Crystal  Symmetry  System  lab value  Functional  Remark  Result
Ce15B8N25  No. 167  -  -  PBE  -  net magnetization 0.07 μB/atom
cubic Hf3N4  No. 220  -  volume = 10.75 Å³/atom (diffraction)  vdW-DF-cx  -  average volume per atom 10.6 Å³ per atom
AsI3  No. 148  -  band gap = 2.54 eV (single crystal, linear extrapolation to 0 K)  B3LYP  it relaxed far from the starting structure  calculated VBM–CBM gap 3.67 eV
β-SeCl4  -  -  -  MS2  -  calculated minimum direct energy gap 3.38 eV
Bi2ZnB2O7  No. 32  -  a = 10.823, b = 11.016, c = 4.884 Å (293 K, diffraction, on the paper's own axes)  optB86b-vdW  -  lattice parameter along the a axis 10.849 angstrom; length of lattice vector b 10.980 angstrom; lattice parameter c 4.923 angstrom
cubic perovskite BaZrO3  -  -  -  PBE+D3  the highest polar mode's  zone-center TO phonon frequency 492 1/cm
KYbSiS4  P21  -  -  r2SCAN+D4  -  calculated minimum direct energy gap 0.24 eV
V2GeC  P63/mmc  -  -  LAK  -  C33 305 GPa; C44 166 GPa; C66 90.2 GPa
CuMnO2  No. 12  -  bulk modulus = 116 GPa (monoclinic distorted delafossite, powder, synchrotron XRD in diamond anvil cell)  PBE, Reuss's bound, as under hydrostatic pressure  -  bulk modulus 84 GPa
Fe3Si  Fm-3m  -  C44 = 135.55 GPa (DO3)  AM05  -  C33 312 GPa; C44 166 GPa; C66 166 GPa
chalcopyrite CuAlTe2  -  -  -  r2SCAN+D4  -  average volume per atom 27.1 Å³ per atom
PrH2  Fm-3m  -  volume = 13.80 Å³/atom (diffraction)  PBEsol  -  average volume per atom 13.9 Å³ per atom
Sr2YbNbO6  P21/c  -  -  revPBE  -  net magnetization 0.10 μB/atom
BaCuTeF  No. 129  r²SCAN-relaxed geometry  band gap = 2.3 eV (298 K, bulk sample)  r2SCAN with independent particles and HSE06's gap, where absorption reaches 1 per μm  -  calculated Eg (optical) 2.65 eV
Sc5Pb3  No. 193  -  a = 8.467, c = 6.158 Å (diffraction)  SCAN  -  lattice parameter along the a axis 8.464 angstrom; lattice parameter c 6.170 angstrom
GdB6  No. 221  -  -  r²SCAN  -  energy of cohesion 6.38 eV/atom
gamma-AgI  -  -  refractive index = 2.22 (sphalerite, at 589 nm); AgI (iodyrite, P63mc): size of the birefringence = 0.01 (single crystal, at 589 nm)  r2SCAN0  of the electrons alone, at long wavelengths  refractive index n 2.02; birefringence Δn 0.000
BSb  No. 216  r²SCAN-relaxed geometry  -  DD-RSH-CAM with spin-orbit coupling  -  calculated VBM–CBM gap 1.04 eV
orthorhombic SrZrO3  No. 62  -  formation enthalpy = -1778.2 kJ/mol (298 K)  LDA  -  E_form -3.66 eV/atom
GdPdBi  F-43m  -  band gap = 0.07 eV (polycrystal, thermal activation of resistivity above room temperature)  r2SCAN, corrected for spin-orbit coupling  -  calculated VBM–CBM gap 0.11 eV
ScAu2  No. 139  -  -  AM05  -  average volume per atom 17.8 Å³ per atom
BaSO4  No. 62  -  volume = 14.45 Å³/atom (diffraction)  PET-OMATPES (a learned potential that was trained on r2SCAN), at its own relaxed structure and not DFT's  -  average volume per atom 14.4 Å³ per atom
A15 V3Ir  No. 223  -  volume = 13.70 Å³/atom (diffraction)  vdW-DF-cx  -  average volume per atom 13.3 Å³ per atom
defect chalcopyrite HgGa2Se4  -  -  -  r2SCAN+D3  -  average volume per atom 25.6 Å³ per atom